Calculated properties

Measurements on Ti (P63/mmc) find a volume of 17.66 Å³/atom (diffraction). AM05 gives Ti (titanium) (P6/mmm, #191) a volume of 16.4 Å³/atom.
r2SCANh+SOC gives Ga2AlSb3 (Cm) a calculated band gap of 0.85 eV.
optB88-vdW gives Ba2Te2SeS (P1, #1) an energy of formation of -1.39 eV/atom.
PBEsol on HSE06 bands + spin-orbit coupling gives MgScNO (P4/mmm, #123) a hole mobility at 300 K (mean over directions) of 309.5 cm²/(V s) and a hole mobility at 300 K (in the basal plane) of 444.9 cm²/(V s).
optPBE-vdW gives LaCoAl4Ge2 (R-3m, #166) a density of states within about 0.2 eV of the Fermi level of 0.386 states/eV per atom.
vdW-DF2 gives GaAl2NP2 (Imm2, #44) (at 3 GPa) a volume of 17.4 Å³/atom.
MACE-MPA-0 (machine-learned potential) predicts that Sr2AlNbO6 (strontium aluminum niobate) (P4/mmm, #123) has a lowest optical phonon at the zone centre (negative if imaginary) of 55.88 cm⁻¹.
HSE06 gives ZrIr2Li (P4/mmm, #123) (remark: doubtful) a mean Fermi velocity of 5.404 10⁵ m/s.
PBEsol predicts that YAl3 (yttrium trialuminide) (R-3m, #166) has a bulk modulus of 82 GPa.
GW (G0W0 from r2SCAN) gives CaGe3S4 (Pm, #6) ((010) plane strained biaxially by -1.2%) a calculated smallest direct gap of 1.000 eV.
rev-vdW-DF2 gives SiAsS (P-1, #2) (-1.2% uniaxial deformation along [100]) a calculated band gap of 1.38 eV.
HSE06+D3 predicts that SBr (Aea2, #41) (at 6 GPa) has a calculated smallest direct gap of 2.966 eV.